First-principles data

Within GGA-PBEsol, tetragonal dimolybdenum nitride (-0.75% uniaxial strain along [100]) is found to have a c lattice constant of 7.976 Å, a crystal density of 9.744 g/cc, an average nearest-neighbor distance ⟨d$_{NN}$⟩ of 2.074 Å, a minimum first-shell distance around N of 2.073 Å, a maximum distance from N to its first-shell neighbors of 2.108 Å and an average transverse strain of 0.187 %. Experiment gives unstrained Mo2N (I41/amd) a = 4.2, c = 8 Å (diffraction). Experiment gives unstrained Mo2N (β, tetragonal, I41/amd) a density of 9.3 g/cm³. Within GGA-PBEsol, Mg2SiO4 in P-3m1 (-1.5% biaxial strain in the (10-10) plane) is found to have a c lattice constant of 4.719 Å, a crystal density of 3.238 g/cc, an average nearest-neighbor distance ⟨d$_{NN}$⟩ of 1.763 Å, a minimum first-shell distance around Mg of 2.029 Å, a maximum distance from Mg to its first-shell neighbors of 2.256 Å and an ε$_{zz}$ (z normal to the (10-10) plane) of 1.361 %. When unstrained Mg2SiO4 (forsterite, Pnma) is measured, the density is 3.222 g/cm³. rutile (titanium dioxide) (+3% biaxial strain in the (100) plane) was studied in GGA-PBE, where its c lattice constant equals 3.053 Å, its crystal density equals 4.055 g/cc, its average nearest-neighbor distance ⟨d$_{NN}$⟩ equals 1.987 Å, its minimum first-shell distance around O equals 1.987 Å, its maximum distance from O to its first-shell neighbors equals 2.008 Å and its ε$_{zz}$ (z normal to the (100) plane) equals -3.511 %. When unstrained TiO2 (rutile, P42/mnm) is measured, a = 4.593, c = 2.961 Å and the density is 4.25 g/cm³ (synthetic). Within GGA-PBE, YSi$_2$TaO$_8$ in I-4m2, #119 (+2% uniaxial strain along [100]) is found to have a c lattice constant of 5.957 Å, a crystal density of 5.488 g/cc, an average nearest-neighbor distance ⟨d$_{NN}$⟩ of 1.734 Å, a minimum first-shell distance around Ta of 2.111 Å, a maximum distance from Ta to its first-shell neighbors of 2.180 Å and an average transverse strain of -0.294 %. Sr2ZrSnO6 in I4/m (+1% biaxial strain in the (110) plane) was studied in GGA-PBEsol, where its c lattice constant equals 8.326 Å, its crystal density equals 5.862 g/cc, its average nearest-neighbor distance ⟨d$_{NN}$⟩ equals 2.174 Å, its minimum first-shell distance around Sr equals 2.618 Å, its maximum distance from Sr to its first-shell neighbors equals 2.862 Å and its ε$_{zz}$ (z normal to the (110) plane) equals -0.616 %. Within GGA-PBEsol, Fe2CoNi in P4mm (-0.75% uniaxial strain along [100]) is found to have a c lattice constant of 21.12 Å, a crystal density of 8.864 g/cc, an average nearest-neighbor distance ⟨d$_{NN}$⟩ of 2.464 Å, a minimum first-shell distance around Fe of 2.464 Å, a maximum distance from Fe to its first-shell neighbors of 2.491 Å and an average transverse strain of 0.192 %. Within GGA-PBEsol, GeSi$_3$ in P-4m2, #115 (+2% biaxial strain in the (100) plane) is found to have a c lattice constant of 5.589 Å, a crystal density of 3.065 g/cc, an average nearest-neighbor distance ⟨d$_{NN}$⟩ of 2.385 Å, a minimum first-shell distance around Si of 2.370 Å, a maximum distance from Si to its first-shell neighbors of 2.427 Å and an ε$_{zz}$ (z normal to the (100) plane) of -0.891 %. Ru$_2$ZrN$_3$ in I4/mmm, #139 was studied in GGA-PBEsol (remark: doubtful), where its c lattice constant equals 13.29 Å. Within GGA-PBE, Ti2CoMgO6 in #146 (+2.4% uniaxial deformation along [1-100]) is found to have a c lattice constant of 13.93 Å, a crystal density of 4.320 g/cc, an average nearest-neighbor distance ⟨d$_{NN}$⟩ of 1.917 Å, a minimum first-shell distance around O of 1.874 Å, a maximum distance from O to its first-shell neighbors of 2.238 Å and an average transverse strain of -0.767 %. tetragonal tungsten disilicide (-2% uniaxial strain along [100]) was studied in GGA-PBEsol, where its c lattice constant equals 7.840 Å, its crystal density equals 10.05 g/cc, its average nearest-neighbor distance ⟨d$_{NN}$⟩ equals 2.597 Å, its minimum first-shell distance around Si equals 2.597 Å, its maximum distance from Si to its first-shell neighbors equals 2.621 Å and its average transverse strain equals 0.400 %. Experiment gives unstrained WSi2 (C11b, I4/mmm) a = 3.214, c = 7.833 Å (as cast, x-ray powder diffraction). Experiment gives unstrained WSi2 (I4/mmm) a density of 9.9 g/cm³ (300 K). Within GGA-PBEsol, IrCo$_2$Pt in I-4m2, #119 (+0.5% biaxial strain in the (100) plane) is found to have a c lattice constant of 7.486 Å, a crystal density of 16.68 g/cc, an average nearest-neighbor distance ⟨d$_{NN}$⟩ of 2.592 Å, a minimum first-shell distance around Pt of 2.592 Å, a maximum distance from Pt to its first-shell neighbors of 2.624 Å and an ε$_{zz}$ (z normal to the (100) plane) of -0.547 %. Within GGA-PBE, ZrSi$_5$N$_8$ in I-4, #82 (-0.8% uniaxial strain along [100]) is found to have a c lattice constant of 6.637 Å, a crystal density of 3.806 g/cc, an average nearest-neighbor distance ⟨d$_{NN}$⟩ of 1.767 Å, a minimum first-shell distance around N of 1.712 Å, a maximum distance from N to its first-shell neighbors of 1.829 Å and an average transverse strain of 0.343 %. Within GGA-PBE, Zr$_3$BC$_2$ in I4/mmm, #139 (at 16 GPa) (remark: doubtful) is found to have a c lattice constant of 13.94 Å and an average nearest-neighbor distance ⟨d$_{NN}$⟩ of 2.286 Å. InGa$_2$AsSb$_2$ in I-4m2, #119 (-0.5% uniaxial strain along [100]) was studied in r²SCAN, where its c lattice constant equals 18.47 Å, its crystal density equals 5.530 g/cc, its average nearest-neighbor distance ⟨d$_{NN}$⟩ equals 2.613 Å, its minimum first-shell distance around In equals 2.781 Å and its maximum distance from In to its first-shell neighbors equals 2.782 Å. Within GGA-PBEsol, In$_2$AlN$_3$ in P3m1, #156 (-1% biaxial strain in the (10-10) plane) is found to have a c lattice constant of 16.42 Å, a crystal density of 6.065 g/cc, an average nearest-neighbor distance ⟨d$_{NN}$⟩ of 2.018 Å, a minimum first-shell distance around N of 1.866 Å, a maximum distance from N to its first-shell neighbors of 2.179 Å and an ε$_{zz}$ (z normal to the (10-10) plane) of 0.889 %. CuPt-ordered In$_2$AsSb in R3m, #160 (-1% biaxial strain in the (10-10) plane) was studied in GGA-PBEsol, where its c lattice constant equals 21.66 Å, its crystal density equals 5.701 g/cc, its average nearest-neighbor distance ⟨d$_{NN}$⟩ equals 2.674 Å, its minimum first-shell distance around In equals 2.623 Å, its maximum distance from In to its first-shell neighbors equals 2.806 Å and its ε$_{zz}$ (z normal to the (10-10) plane) equals 0.819 %. Cu$_2$InAlSe$_4$ in I-4, #82 (+1.5% uniaxial strain along [100]) was studied in GGA-PBEsol, where its c lattice constant equals 11.25 Å, its crystal density equals 5.332 g/cc, its average nearest-neighbor distance ⟨d$_{NN}$⟩ equals 2.425 Å, its minimum first-shell distance around Se equals 2.393 Å, its maximum distance from Se to its first-shell neighbors equals 2.608 Å and its average transverse strain equals -0.580 %. Ru$_7$Rh$_2$Pt$_5$ in P3m1, #156 (+0.8% biaxial strain in the (10-10) plane) was studied in GGA-PBEsol, where its c lattice constant equals 30.98 Å, its crystal density equals 15.85 g/cc, its average nearest-neighbor distance ⟨d$_{NN}$⟩ equals 2.631 Å, its minimum first-shell distance around Pt equals 2.706 Å, its maximum distance from Pt to its first-shell neighbors equals 2.887 Å and its ε$_{zz}$ (z normal to the (10-10) plane) equals -0.621 %. HfTa$_3$NbC$_5$ in I4mm, #107 (-0.75% biaxial strain in the (100) plane) was studied in GGA-PBEsol, where its c lattice constant equals 22.18 Å, its crystal density equals 13.11 g/cc, its average nearest-neighbor distance ⟨d$_{NN}$⟩ equals 2.205 Å, its minimum first-shell distance around Ta equals 2.186 Å, its maximum distance from Ta to its first-shell neighbors equals 2.235 Å and its ε$_{zz}$ (z normal to the (100) plane) equals 0.464 %. Within rVV10, carbon in R-3m, #166 (-0.5% uniaxial strain along [11-20]) is found to have a c lattice constant of 20.62 Å, a crystal density of 2.205 g/cc, an average nearest-neighbor distance ⟨d$_{NN}$⟩ of 1.422 Å, a minimum first-shell distance around C of 1.422 Å, a maximum distance from C to its first-shell neighbors of 1.426 Å and an average transverse strain of 0.046 %. Measurements on unstrained C (phase not stated) find a density of 2.25 g/cm³ (black form). Within GGA-PBE, ordered Al$_{0.5}$In$_{0.5}$GaO$_{3}$ in P$\bar{3}$m1 (-1.5% biaxial strain parallel to (10$\bar{1}$0)) is found to have a c lattice constant of 11.92 Å, a crystal density of 5.760 g/cc, an average nearest-neighbor distance ⟨d$_{NN}$⟩ of 1.967 Å, a minimum first-shell distance around Ga of 1.873 Å, a maximum distance from Ga to its first-shell neighbors of 1.994 Å and an ε$_{zz}$ (z normal to the (10-10) plane) of 1.676 %. Ba$_3$In$_2$O$_6$ in I4/mmm, #139 (-0.8% biaxial strain in the (100) plane) was studied in GGA-PBEsol (remark: doubtful), where its c lattice constant equals 21.45 Å and its minimum first-shell distance around Ba equals 2.548 Å. When unstrained Ba3In2O6 (I4/mmm) is measured, a = 4.187, c = 21.704 Å (diffraction). Within DFT-LDA, SrPbSnTiO$_6$ in I-4, #82 (+1.5% biaxial strain in the (100) plane) is found to have a c lattice constant of 8.091 Å, a crystal density of 7.443 g/cc, an average nearest-neighbor distance ⟨d$_{NN}$⟩ of 2.081 Å, a minimum first-shell distance around O of 1.940 Å, a maximum distance from O to its first-shell neighbors of 2.081 Å and an ε$_{zz}$ (z normal to the (100) plane) of -1.248 %. Within GGA-PBEsol, lead(II,IV) oxide in P4$_2$/mbc, #135 (-2% uniaxial strain along [100]) is found to have a c lattice constant of 6.660 Å, a crystal density of 8.789 g/cc, an average nearest-neighbor distance ⟨d$_{NN}$⟩ of 2.189 Å, a minimum first-shell distance around O of 2.148 Å, a maximum distance from O to its first-shell neighbors of 2.345 Å and an average transverse strain of 0.976 %. Measurements on unstrained Pb3O4 (minium, P42/mbc) find a = 8.815, c = 6.566 Å. Measurements on unstrained Pb3O4 (minium, tetragonal, P42/mbc) find a density of 8.9 g/cm³. Within GGA-PBEsol, barium tritelluride in P-42$_1$m, #113 (-1.2% uniaxial strain along [100]) is found to have a c lattice constant of 4.261 Å, a crystal density of 6.500 g/cc, a maximum distance from Te to its first-shell neighbors of 3.072 Å and an average transverse strain of 0.419 %. Experiment gives unstrained BaTe3 (P-421m) a = 7.915, c = 4.43 Å. Al2AsP in R3m (+0.5% biaxial strain in the (11-20) plane) was studied in GGA-PBEsol, where its c lattice constant equals 38.82 Å, its crystal density equals 3.043 g/cc, its average nearest-neighbor distance ⟨d$_{NN}$⟩ equals 2.403 Å, its minimum first-shell distance around P equals 2.378 Å, its maximum distance from P to its first-shell neighbors equals 2.406 Å and its ε$_{zz}$ (z normal to the (11-20) plane) equals -0.317 %. Within GGA-PBE, Co$_2$NiSi$_6$ in I4/mmm, #139 (+2% biaxial strain in the (100) plane) is found to have a c lattice constant of 16.45 Å, a crystal density of 4.814 g/cc, an average nearest-neighbor distance ⟨d$_{NN}$⟩ of 2.324 Å, a minimum first-shell distance around Ni of 2.356 Å, a maximum distance from Ni to its first-shell neighbors of 2.377 Å and an ε$_{zz}$ (z normal to the (100) plane) of -1.651 %. KRbAu2O4 in Amm2 (-3% biaxial strain in the (001) plane) was studied in GGA-PBEsol, where its c lattice constant equals 12.32 Å, its crystal density equals 6.095 g/cc, its average nearest-neighbor distance ⟨d$_{NN}$⟩ equals 2.193 Å, its minimum first-shell distance around Rb equals 2.728 Å, its maximum distance from Rb to its first-shell neighbors equals 2.856 Å and its ε$_{zz}$ (z normal to the (001) plane) equals 2.437 %. Within DFT-LDA, Ag$_6$Cr$_2$O$_8$BrCl in P4mm, #99 (-3% uniaxial strain along [100]) is found to have a c lattice constant of 5.278 Å, a crystal density of 6.201 g/cc, an average nearest-neighbor distance ⟨d$_{NN}$⟩ of 1.977 Å, a minimum first-shell distance around Br of 2.529 Å, a maximum distance from Br to its first-shell neighbors of 2.748 Å and an average transverse strain of 1.387 %. β-magnesium arsenide (-1% biaxial strain in the (10-10) plane) was studied in GGA-PBEsol, where its c lattice constant equals 6.611 Å, its crystal density equals 3.560 g/cc, its average nearest-neighbor distance ⟨d$_{NN}$⟩ equals 2.654 Å, its minimum first-shell distance around Mg equals 2.602 Å, its maximum distance from Mg to its first-shell neighbors equals 2.930 Å and its ε$_{zz}$ (z normal to the (10-10) plane) equals 0.908 %. As measured, unstrained Mg3As2 (hexagonal high-temperature modification, P-3m1) has a = 4.26, c = 6.738 Å. As measured, unstrained Mg3As2 (phase not stated) has a density of 3.148 g/cm³ (298 K). Al2LuYO6 in #164 ((10-10)-plane biaxial strain: -0.8%) was studied in GGA-PBE, where its c lattice constant equals 11.43 Å, its crystal density equals 5.866 g/cc, its average nearest-neighbor distance ⟨d$_{NN}$⟩ equals 1.935 Å, its minimum first-shell distance around Y equals 2.247 Å, its maximum distance from Y to its first-shell neighbors equals 2.255 Å and its ε$_{zz}$ (z normal to the (10-10) plane) equals 0.819 %. Within GGA-PBEsol, rhombohedral cadmium metastannate (+1% biaxial strain in the (10-10) plane) is found to have a c lattice constant of 15.14 Å, a crystal density of 7.021 g/cc, an average nearest-neighbor distance ⟨d$_{NN}$⟩ of 2.098 Å, a minimum first-shell distance around O of 2.062 Å, a maximum distance from O to its first-shell neighbors of 2.245 Å and an ε$_{zz}$ (z normal to the (10-10) plane) of -0.903 %. Experimentally, unstrained CdSnO3 (R-3) has a = 5.453, c = 14.96 Å. Experimentally, unstrained CdSnO3 (perovskite type, Pnma) has a density of 7.615 g/cm³ (X-ray cell volume).